Simulation summary

1. AgAlGeSe4 [I-4], Cl substituting for Se, 1 in 20: MACE-MPA-0 (machine-learned potential) ΔE<sub>sub</sub> -0.48 eV
2. Pt<sub>4</sub>Pd<sub>5</sub>In<sub>4</sub> [No. 2], aluminum substitutional on indium (Al<sub>In</sub>), 1 of 8 replaced: PBEsol ΔE<sub>sub</sub> -0.87 eV
3. SiP [R-3m], sheet, 2 layers: HISS computed VBM–CBM gap 2.16 eV; vs measured: bulk SiP (Cmc21): band gap 1.71 eV
4. ScFe<sub>2</sub>SiC [No. 63]: HSE06 formation energy -0.01 eV/atom
5. MoBr<sub>2</sub>Cl<sub>2</sub> [No. 12]: HSE12s computed VBM–CBM gap 0.00 eV
6. ordered Zr<sub>0.75</sub>Ti<sub>0.25</sub>N(1 0 0) [No. 139], slab thickness = 4.5 Å: PBEsol (remark: doubtful) electronic DOS in a window of about ±0.2 eV centered on the Fermi energy 0.476 states/eV per atom
7. BaRh<sub>3</sub>B<sub>2</sub> [No. 191], nickel substitutional on rhodium (Ni<sub>Rh</sub>), 1 of 18 replaced: MACE-MPA-0 (machine-learned potential) ΔE<sub>sub</sub> 0.74 eV
8. IrCo [I41/amd], (001) surface, 5.6 Å film: PBEsol electronic DOS in a window of about ±0.2 eV centered on the Fermi energy 1.883 states/eV per atom, spin polarization around the Fermi energy -14.01 %, maximum site-projected spin moment 1.302 μ_B
9. ScPt<sub>4</sub>Au [No. 216]: r2SCAN+rVV10 electronic DOS in a window of about ±0.4 eV centered on the Fermi energy 0.536 states/eV per atom
10. TaRuRhGe(1 0 0) [No. 119], slab thickness = 8.0 Å: r2SCAN surface formation energy 2.47 J/m2
11. VTeSe<sub>4</sub> [No. 2], two-dimensional crystal, layer count 2: rVV10 cleavage energy E<sub>cl</sub> 0.47 J/m2
12. VCo3Ni4 [I4/mmm], (100) surface, 6.9 Å film: r2SCAN (remark: doubtful) surface formation energy 2.58 J/m2